Calculated properties

PBE+D3 run on cubic InTe [#225] finished: lattice constant a = 6.186 Å [measured: a = 6.154 Å (NaCl type, metastable, retained from high pressure, X-ray powder diffraction)]
r²SCAN+rVV10 run on tetragonal TeI₄ [#141] finished: lattice constant a = 16.895 Å, lattice constant c = 11.790 Å [measured: a = 16.12, c = 11.2 Å (tetragonal, X-ray diffraction)]
vdW-DF-cx run on orthorhombic MoBr₃ [#59] finished: lattice constant a = 5.985 Å, lattice constant b = 11.420 Å, lattice constant c = 6.608 Å [measured: a = 6.06, b = 11.423, c = 6.595 Å (diffraction, on the paper's own axes)]
OFR2 run on rhombohedral SrNa₂GeS₄ [#161] finished: lattice constant a = 23.400 Å, lattice constant c = 6.888 Å [measured: a = 23.543, c = 6.946 Å (296 K, diffraction)]
r²SCAN+rVV10 run on full-Heusler FeCo₂Ge finished: lattice constant a = 5.686 Å [measured: a = 5.738 Å]
r²SCANh run on monoclinic EuK₂GeSe₅ [#14] finished: lattice constant a = 11.827 Å, lattice constant b = 10.015 Å, lattice constant c = 8.922 Å, cell angle β = 91.13 degrees
B3LYP run on TlAgTe2 [I-4m2] finished: lattice constant a = 3.695 Å, lattice constant c = 19.070 Å [measured: a = 3.92, c = 15.22 Å (diffraction)]
revPBE+D3 run on dreyerite (VBiO₄) finished: lattice constant a = 7.323 Å, lattice constant c = 6.472 Å [measured: a = 7.303, c = 6.458 Å (dreyerite, zircon type)]